| crystal | space group | case | theory | result | experiment |
|---|---|---|---|---|---|
| MgZn2O3 | Imm2 | +5.4% shear strain between [001] and [100] | PBE | energy relative to the unstrained cell 7.693 meV/atom; shear stress 3.712 GPa | - |
| SnSi4C3Ge2 | P3m1 | at 5 GPa | PBEsol | lattice constant a 3.411 Å; lattice constant c 14.54 Å; density 4.674 g/cm³; mean distance to the nearest neighbour 1.990 Å; shortest distance from Si to its first shell of neighbours 1.849 Å; longest distance from Si to its first shell of neighbours 2.037 Å | - |
| NiI₂ (nickel iodide) | C2/m | - | rVV10 | largest spin moment on one atom 1.251 μB | ordered moment = 1.6 μB (for Ni, 4.2 K) |
| InS (indium monosulfide) | - | two-dimensional structure | HSE06@PBE | calculated smallest direct gap 2.496 eV | - |
| Ta3Ge4Si2 | C222 | -1% uniaxial strain along [001] | PET-MAD-S 1.6 (machine-learned potential) | energy relative to the unstrained cell 1.695 meV/atom; uniaxial stress, positive in tension -3.546 GPa | - |
| ZrSnS4 | - | sheet | PBE | lattice constant a 3.680 Å; lattice constant b 6.483 Å; mean distance to the nearest neighbour 2.572 Å; height between the outermost atoms 2.929 Å | - |
| Cu₂₁Cr₂Ti₅ | P3̄m1 | - | PBE | formation energy 0.1 eV/atom | - |
| VTa₃O₁₀ | Pm | - | PBEsol | lowest optical phonon at the zone centre (negative if imaginary) -135.6 cm⁻¹; mean electronic relative permittivity 5.656; long-wavelength refractive index (mean over directions) 2.378 | - |
| LaAlO₃ (lanthanum aluminate) | P3̄m1 | - | PBEsol | formation energy -2.8 eV/atom | La2Al2O6 (R-3c): formation enthalpy = -3588 kJ/mol (298 K) |
| GaInScN₃ | P3m1 | - | PET-OMAD-S (machine-learned potential) | volume 11 Å³/atom | - |
| HfPtSi | Pnma | +3.6% biaxial strain in the (001) plane, other dimensions held | PBEsol | energy relative to the unstrained cell 53.77 meV/atom; mean in-plane stress, positive in tension 13.94 GPa | - |
| SnPbSeTe | P4/mmm | - | PBE | volume 32 Å³/atom | - |
| HfSTe | - | two-dimensional structure, +0.5% equibiaxial in-plane strain | MACE-MPA-0 (machine-learned potential) | lowest optical phonon at the zone centre (negative if imaginary) 96.23 cm⁻¹ | - |
| BiTi₃ | P6₃/mmc | under biaxial strain of -2% in the (0001) plane | PBE | volume 18 Å³/atom | - |
| InScS₃ | P3m1 | - | r2SCAN+D3(BJ) | formation energy -1.4 eV/atom | - |
| Ga₇P₄As₂Sb | Cm | - | PBEsol | lattice constant a 13.10 Å; lattice constant b 3.956 Å; lattice constant c 11.87 Å; density 4.794 g/cm³; mean distance to the nearest neighbour 2.384 Å; β of the conventional cell 95.73 ° | - |